Simulation summary

According to RPA@r2SCAN, AgZnVO4 [I-4] has a formation energy of -1.69 eV/atom.

According to r²SCAN, Cd5 Se1 Te4 [I-4m2] has a formation energy of -0.59 eV/atom.

At the HSE level, Cl8 Hg2 K2 Pd1 [C2/m] shows a calculated E<sub>g</sub> of 3.46 eV.

At the HISS level, C1 In2 Sn1 [P6<sub>3</sub>/mmc] shows a density of electronic states g(E) within roughly 0.2 eV on either side of the Fermi level of 0.191 states/eV per atom.

According to r²SCAN, Co1 Ge1 W1 [Pnma] (constrained to the TiCoGe lattice) has an average nearest-neighbour interatomic distance of 2.412 Å and an avg. NN distance at the W site (8 neighbors) of 2.722 Å.

According to DD-r2SCANH, orthorhombic AgCNS [Pnnm] has a calculated E<sub>g</sub> of 4.51 eV. In experiments on AgCNS (C2/c), the band gap is 3.4 eV (powder, nanostructure, diffuse reflectance).

According to r²SCAN, Si4 Ti1 W1 Zr2 [Pm] (under biaxial strain of +1.5% in the (001) plane) has a density of electronic states g(E) within roughly 0.2 eV on either side of the Fermi level of 0.501 states/eV per atom, a strain energy of 6.423 meV per atom and a mean in-plane stress σ<sub>∥</sub> (positive = tensile) of 4.236 GPa.

At the r²SCAN level, Ba1 Mg1 S2 [Pmmn] shows a bulk elastic modulus of 53 GPa.

At the r2SCAN+rVV10 level, Ge1 O6 Sn2 Zn3 [P4mm] shows an a-axis length of 3.813 Å, a lattice parameter c of 12.07 Å, a volumetric mass density of 5.698 g/cm3, an average nearest-neighbour interatomic distance of 2.038 Å, a shortest Ge nearest-neighbour distance of 2.111 Å and a longest Ge bond length in the first coordination shell of 2.111 Å.

According to HSE06+D3(BJ), Mo3 S2 Se4 [Cm] (under biaxial strain of +0.75% in the (001) plane) has a calculated E<sub>g</sub> of 1.41 eV.

According to GGA-PBEsol, layered perovskite Sr2MoO4 [I4/mmm] (-1% uniaxial strain along [001]) has an atomic volume of 13.7 Å³ per atom.

According to GGA-PBEsol, Co3 Pu1 [R-3m] (under biaxial strain of +0.5% in the (0001) plane) (remark: doubtful) has a total magnetic moment per atom of 0.41 μB/atom.

At the LDA level, Al1 Ga6 Zn1 [P4/mmm] (at 10 GPa) shows a density of electronic states g(E) within roughly 0.2 eV on either side of the Fermi level of 0.362 states/eV per atom.

At the r²SCAN level, Hf2 N4 Zr3 [P-3m1] (under biaxial strain of +3% in the (0001) plane) (remark: doubtful: the average over energy may be far from the value at the Fermi level itself, and can even change the other way) shows a density of electronic states g(E) within roughly 0.2 eV on either side of the Fermi level of 0.437 states/eV per atom.

According to GGA-PBEsol, a sheet of Br1 F1 Pb1 (constrained to the PbFI lattice) has an electron affinity (EA) of 4.20 eV.

At the GGA-PBEsol level, Pb1 Pt2 Pu2 [P4/mbm] shows a speed of sound (shear waves, polycrystal) of 1.500 km s⁻¹ and a Debye temperature from elastic constants of 179.2 K.

According to MACE-MPA-0 (machine-learned potential), Au5 Li1 [P2/m] has a minimum optical phonon frequency ω<sub>min</sub> at the Γ point (imaginary modes negative) of 55.19 1/cm.

At the MACE-MPA-0+D3(BJ) (machine-learned potential) level, Cs1 Ge1 Li2 O4 Rb1 [P-1] shows an atomic volume of 15.8 Å³ per atom.

According to HSE, Cd1 Hg4 S2 Se4 Zn1 [Cm] has a calculated lowest direct bandgap of 0.665 eV.

At the rVV10 level, C2 Cd1 N2 Se2 [P2<sub>1</sub>/c] shows an atomic volume of 20.5 Å³ per atom.

According to GGA-PBEsol, Co1 Fe1 Ge4 Y2 [C2] has an atomic volume of 17.3 Å³ per atom.

At the evGW0@r2SCAN level, Ca2 F8 Ge1 [C2/m] (constrained to the Sr<sub>2</sub>GeF<sub>8</sub> lattice) shows a calculated E<sub>g</sub> of 10.36 eV.

According to mBEEF, In1 Sc2 Se1 [R3m] has a formation energy of -1.01 eV/atom.

At the HSE level, Br1 Cs1 O3 U1 [P2<sub>1</sub>/m] (ε_[010] = +1%, uniaxial) shows a calculated lowest direct bandgap of 3.583 eV.